First-principles data

Formula & Symmetry & Case & Method & Remark & Result & measured \\
\hline
tetragonal Cu$_{2}$GaBS$_{4}$ & I$\bar{4}$, no. 82 & temperature: 300 & HSE06 & - & lattice thermal conductivity in its best direction at 300 K by the Boltzmann equation in HSE06 6.15 W/(m K); mean lattice thermal conductivity with one isotope of each element at 300 K by the Boltzmann equation in HSE06 6.01 W/(m K); share of the heat-carrying phonons' scattering that is by four-phonon collisions at 300 K by the Boltzmann equation in HSE06 10.2 %; free path beyond which half of the heat is carried at 300 K by the Boltzmann equation in HSE06 126.8 nm; lattice thermal conductivity along a at 300 K by the Boltzmann equation in HSE06 5.83 W/(m K); lattice thermal conductivity along b at 300 K by the Boltzmann equation in HSE06 5.83 W/(m K) & - \\
monoclinic Nd$_{4}$AsTe$_{3}$ & C2/m, no. 12 & - & r2SCAN+rVV10 & - & width of the hyperbolic range of photon energy 0.13 eV; chroma C* 9; lightness L* 51; redness a* 2; yellowness b* -9; least plasma energy over polarisations 3.01 eV & - \\
rhombohedral CdInPS & R3m, no. 160 & - & HSE06 & - & volume 26 Å³/atom & - \\
Li2WO4 & Fd-3m & - & r2SCAN+U & - & volume 11 Å³/atom & Li2WO4 (C2/c): volume = 10.36 Å³/atom (diffraction) \\
VMnP & Pnma & - & r2SCAN, with independent particles & - & film's extinction coefficient k at 193 nm 2.18; film's refractive index n at 193 nm 2.04 & - \\
monoclinic Al$_{2}$Ge$_{2}$O$_{7}$ & C2/c, no. 15 & - & Boltzmann equation in r2SCAN & - & share of the lattice thermal conductivity that is tunnelling between modes at 300 K by the Boltzmann equation in r2SCAN 4.60 %; ratio of the best direction's lattice thermal conductivity to the worst's at 300 K by the Boltzmann equation in r2SCAN 1.07; lattice thermal conductivity in r2SCAN at 300 K in the worst direction 11.63 W/(m K); mean width of the phonons, as a share of their frequency, at 300 K by the Boltzmann equation in r2SCAN 1.26 %; mean lattice thermal conductivity at 300 K by the Boltzmann equation in r2SCAN 12.09 W/(m K) & - \\
tetragonal Ga$_{4}$GeSb$_{2}$Te & I$\bar{4}$2m, no. 121 & temperature: 300 & HSE06 & - & lattice thermal conductivity along c at 300 K by the Boltzmann equation in HSE06 12.04 W/(m K) & - \\
rhombohedral magnesium cyanamide & R$\bar{3}$m, no. 166 & carriers: electrons & HSE06 & - & electron mass in HSE06, in the lightest direction 0.68 mₑ; electron mass in HSE06, in the heaviest direction 1.03 mₑ; assured density-of-states mass of the electrons in HSE06 2.05 mₑ; complexity factor of the electrons in HSE06 3.6; assured complexity factor of the electrons in HSE06 3.6; least vertical distance from the electrons' band to the next, near its edge, in HSE06, up to 5 eV 3.30 eV & - \\
CuCd2InS4 & Cm & - & HSE06 & - & calculated band gap 1.1 eV & - \\
orthorhombic SmInS$_{3}$ & Pmc2$_{1}$, no. 26 & - & r2SCAN & - & volume 23 Å³/atom & - \\
tetragonal YHfRh & P4/nmm, no. 129 & - & r2SCAN with spin-orbit coupling & - & band gap by r2SCAN with spin-orbit coupling 0.00 eV & - \\
rhombohedral Bi$_{10}$Te$_{3}$ & R$\bar{3}$m, no. 166 & - & Boltzmann equation in r2SCAN+rVV10 & - & share of the lattice thermal conductivity that is tunnelling between modes at 300 K by the Boltzmann equation in r2SCAN 8.92 %; mean width of the phonons, as a share of their frequency, in r2SCAN with dispersion forces at 300 K 1.4 % & - \\
rhombohedral La$_{4}$Ti$_{3}$O$_{12}$ & R$\bar{3}$, no. 148 & - & Boltzmann equation in r2SCAN & - & share of the lattice thermal conductivity that is tunnelling between modes at 300 K by the Boltzmann equation in r2SCAN 23.79 %; ratio of the best direction's lattice thermal conductivity to the worst's at 300 K by the Boltzmann equation in r2SCAN 1.11; lattice thermal conductivity in its worst direction at 300 K by the Boltzmann equation in r2SCAN 2.58 W/(m K); mean width of the phonons, as a share of their frequency, at 300 K by the Boltzmann equation in r2SCAN 3.29 %; mean lattice thermal conductivity at 300 K by the Boltzmann equation in r2SCAN 2.76 W/(m K); mean lattice thermal conductivity in r2SCAN at 300 K in grains of 20 nm 1.75 W/(m K) & - \\
LaAgZnAs2 & P3m1 & - & r2SCAN+rVV10 & - & calculated least direct gap 0.57 eV & - \\
Ba3Ga2O6 & I4/mmm & - & HSE06 & - & calculated least direct gap 2.95 eV & - \\
trigonal Li$_{2}$TeCl$_{6}$ & P$\bar{3}$1m, no. 162 & - & r2SCAN+rVV10, averaged at 300 K & - & mean hole mass 1.44 mₑ & - \\
monoclinic ordered CuGa$_{0.5}$Al$_{0.5}$TeS & C2, no. 5 & - & r2SCAN & - & energy of formation -0.5 eV/atom & - \\
chalcopyrite MgSiP2 & I-42d & - & r2SCANh & - & net moment 0.0 μB/atom & - \\
orthorhombic Tl$_{2}$Cu$_{2}$ZrTe$_{4}$ (010) surface & C222, no. 21 & - & r2SCAN+rVV10 & may be polar & surface energy 0.6 J/m2 & - \\
tetragonal ordered In$_{0.5}$Ga$_{0.5}$N & I$\bar{4}$2d, no. 122 & - & strained cells' levels (r2SCAN, without spin-orbit coupling) & - & holes' deformation potential 1.5 eV & - \\
monoclinic gallium sesquisulfide & Cc, no. 9 & - & r2SCAN+rVV10 & - & calculated band gap 2.3 eV & band gap = 3.05 eV (monoclinic, single crystal, 300 K, thermoreflectance) \\
orthorhombic HfBi$_{2}$ & Pnnm, no. 58 & - & r2SCAN+rVV10 & - & bulk modulus 80 GPa & - \\
rhombohedral Ho$_{2}$CCl$_{2}$ & R$\bar{3}$m, no. 166 & - & rev-vdW-DF2 & - & energy of formation -1.7 eV/atom & - \\
tetragonal HoPt$_{7}$Si$_{2}$ & I4/mmm, no. 139 & - & isotropic Eliashberg theory in r2SCAN & - & superconducting temperature by isotropic Eliashberg theory in r2SCAN 0.0 K & - \\